Calculated properties

tetragonal LiMgVF6 in P4_2nm
functional: r2SCAN+U
magnetic moment on the vanadium atom: 1.54 μ_B

rhombohedral Fe2Ni3 in R-3m
functional: r²SCAN
magnetic moment on the iron atom: 2.91 μ_B

monoclinic Ba8NiPd2 in C2/m
functional: r2SCAN+rVV10
magnetic moment on the nickel atom: 0.06 μ_B

tetragonal CrPt5P in P4/mmm
functional: r²SCAN
magnetic moment on the chromium atom: 3.32 μ_B

monoclinic Ag3RhBr2F6 in C2/m
functional: r²SCAN
magnetic moment on the rhodium atom: 0.48 μ_B
magnetic moment on the bromine atom: 0.11 μ_B

trigonal CaUNbO6 in P-31c
functional: r2SCAN+U
magnetic moment on the uranium atom: 0.90 μ_B

NiPt5Cu6 in Immm
functional: r²SCAN
magnetic moment on the nickel atom: 0.87 μ_B

CoNi in R-3m
functional: r²SCAN
magnetic moment on the cobalt atom: 1.96 μ_B
magnetic moment on the nickel atom: 0.77 μ_B
experiment: CoNi (alloy, Fm-3m): ordered moment 1.8 μB (for Co, neutron diffuse scattering); CoNi (Fm-3m): ordered moment 0.6 μB (for Ni, neutron diffraction)

tetragonal V3Cr2 in I4/mmm
functional: r²SCAN
magnetic moment on the chromium atom: 1.31 μ_B

hexagonal Sr2Ca3Sb3 in P6_3/mcm
functional: r2SCAN+rVV10
magnetic moment on the calcium atom: 0.06 μ_B

cubic Ba2IrO6 in Fm-3m
functional: r²SCAN
magnetic moment on the iridium atom: 0.30 μ_B
magnetic moment on the oxygen atom: 0.05 μ_B

orthorhombic LaNi4Cu in Cmmm
functional: r²SCAN
magnetic moment on the lanthanum atom: -0.03 μ_B